Simulation summary

rhombohedral Ba₃Mn₂O₈ [R3̄m] was studied in r2SCAN, where its volume per atom equals 15.6 A^3/atom. When Ba3Mn2O8 (R-3m) is measured, the volume is 15.53 Å³/atom (295 K, diffraction). monoclinic HfTe₃ [P2₁/m] was studied in optB86b-vdW, where its volume per atom equals 28.7 A^3/atom. Ti2NbC2 [C2/c] was studied in r2SCAN, where its volume per atom equals 12.5 A^3/atom. monoclinic Ge₂SiAs₃ [C2/m] was studied in r²SCAN+rVV10, where its volume per atom equals 23.3 A^3/atom. Within r2SCAN, triclinic Ta₇Nb₈C₁₆Te [P1̄] (no spin) is found to have a volume per atom of 11.3 A^3/atom. Within r2SCAN, LiZrPd6 [P4/mmm] is found to have a volume per atom of 15.3 A^3/atom. monoclinic KBiO₂ [C2/c] was studied in HSEsol, where its volume per atom equals 18.6 A^3/atom. Measurements on it find a volume of 18.92 Å³/atom (diffraction). Within r²SCAN+rVV10, tetragonal Ca₃ZrO₅ [I4/mcm] is found to have a volume per atom of 13.9 A^3/atom. Within r²SCAN+rVV10, tetragonal Lu₄BiP₃ [I4/mmm] is found to have a volume per atom of 23.0 A^3/atom. Within r2SCAN, monoclinic Rb₂InGe₄As₇ [Cm] is found to have a volume per atom of 28.5 A^3/atom. Cs3Te22 [I4/m] was studied in r²SCAN+rVV10, where its volume per atom equals 37.4 A^3/atom. orthorhombic Sr₃Ac₂Sn₄ [Pnma] (no spin) was studied in r²SCAN+rVV10, where its volume per atom equals 35.4 A^3/atom. Within r²SCAN+rVV10, monoclinic Ag₂HgGeTe₃S [Cm] is found to have a volume per atom of 29.0 A^3/atom. Within r2SCAN, cubic CuGa₅S₈ [F4̄3m] is found to have a volume per atom of 18.4 A^3/atom. Within HSE06, strontianite (SrCO₃) [Pnma] is found to have a volume per atom of 13.1 A^3/atom. In the lab, it shows a volume of 12.84 Å³/atom (diffraction). Within r²SCAN+rVV10, Cu16Mg7PdGe8Te32 [I-42m] is found to have a volume per atom of 27.8 A^3/atom. ScMg11Cd [C2/m] was studied in r2SCAN, where its volume per atom equals 22.7 A^3/atom. orthorhombic ZrCu₇Al₅ [Imm2] was studied in r2SCAN, where its volume per atom equals 13.6 A^3/atom. Within r2SCAN, Mn2Co [I41/amd] (no spin) is found to have a volume per atom of 10.2 A^3/atom. double perovskite Ca₂NiOsO₆ was studied in r2SCAN, where its volume per atom equals 11.2 A^3/atom. tetragonal BaNi₂Zn₉ [I4₁/amd] was studied in r²SCAN+rVV10, where its volume per atom equals 15.5 A^3/atom. tetragonal Pa₂Mo [I4/mmm] was studied in r2SCAN, where its volume per atom equals 21.1 A^3/atom. SrMg [Pm-3m] was studied in r2SCAN, where its volume per atom equals 37.0 A^3/atom. Within r2SCAN, tetragonal CaSc₁₆Al₄₇ [I4/mmm] is found to have a volume per atom of 17.4 A^3/atom. Within r2SCAN, orthorhombic Hf₃PbN [Cmcm] is found to have a volume per atom of 18.5 A^3/atom. Within r2SCAN, Mg2VO4Cl [Pbcm] is found to have a volume per atom of 14.8 A^3/atom. fcc Pr was studied in r2SCAN, where its volume per atom equals 36.7 A^3/atom. Experiment gives it a volume of 34.37 Å³/atom (diffraction). orthorhombic BaCu₂S₂ was studied in HSE06+D3, where its volume per atom equals 18.4 A^3/atom. In experiments on BaCu2S2 (Pnma), the volume is 19.51 Å³/atom (diffraction). Within HSE06, monoclinic Mg₂MnNb₂O₈ [C2/c] is found to have a volume per atom of 11.4 A^3/atom. triclinic YMg₃V₄O₁₂ [P1] was studied in r2SCAN, where its volume per atom equals 9.9 A^3/atom. AgMg2GaS4 [Pmn21] was studied in r²SCAN+rVV10, where its volume per atom equals 21.9 A^3/atom. rhombohedral Sr₂PtGa [R3m] was studied in r²SCAN+rVV10, where its volume per atom equals 33.3 A^3/atom.